Calculated properties

When the (10-10) face of Fe2CoNi3 (P-3m1, trigonal) (slab thickness = 8.5 Å) is calculated with r²SCAN, the density of states within about 0.2 eV of the Fermi level is 0.964 states/eV per atom, the spin polarisation near the Fermi level is -73.04 % and the largest spin moment on one atom is 3.063 μB.

We ran r²SCAN on the (010) face of BaMg5Pt2 (Immm, orthorhombic) (slab thickness = 12.2 Å) and found that its density of states within about 0.2 eV of the Fermi level is 0.539 states/eV per atom.

When BaNiGe2 (R-3m, rhombohedral) is calculated with v2-sregTM, the density of states within about 0.2 eV of the Fermi level is 0.426 states/eV per atom and the mean Fermi velocity is 5.251 10⁵ m/s.

We ran vdW-DF-cx on the (100) face of Ti3Zr2C2N3 (C2/m, monoclinic) (slab thickness = 4.5 Å) and found that its density of states within about 0.2 eV of the Fermi level is 0.573 states/eV per atom.

We ran r²SCAN on Ag4CuAl3 (P2/m, monoclinic) and found that its density of states within about 0.2 eV of the Fermi level is 0.237 states/eV per atom.

When ZrNbMn2 (P4/mmm, tetragonal) is calculated with LDA, the density of states within about 0.2 eV of the Fermi level is 0.912 states/eV per atom, the mean Fermi velocity is 3.481 10⁵ m/s and the largest spin moment on one atom is 0.000 μB.

When ScFeGe (I4/mmm, tetragonal) is calculated with HSE06, the density of states within about 0.2 eV of the Fermi level is 0.354 states/eV per atom, the spin polarisation near the Fermi level is -48.70 % and the largest spin moment on one atom is 2.229 μB. In experiments on ScFeGe (P-62m), the ordered moment is 0.53 μB (for Fe, at 4 K, by neutron diffraction, on a single crystal).

We ran PBEsol on the (010) face of Hf3Se4 (C2/m, monoclinic) (slab thickness = 8.9 Å) and found that its density of states within about 0.2 eV of the Fermi level is 0.597 states/eV per atom.